KPrTe2 (R-3m): theory against experiment

Lattice constant a. Calculations give 4.56 Å with GGA-PBEsol. Measurements give 4.597 Å (diffraction).

Lattice constant c. Calculations give 24.21 Å with GGA-PBEsol. Experiment gives 24.398 Å (diffraction).

Volume. Calculations give 38.3 Å³/atom with r²SCAN, 37.42 Å³/atom with r²SCAN+rVV10, 38.72 Å³/atom with GGA-PBE, 38.77 Å³/atom with PET-OMat-S (machine-learned potential) and 36.32 Å³/atom with GGA-PBEsol. In the lab it is 37.21 Å³/atom (diffraction).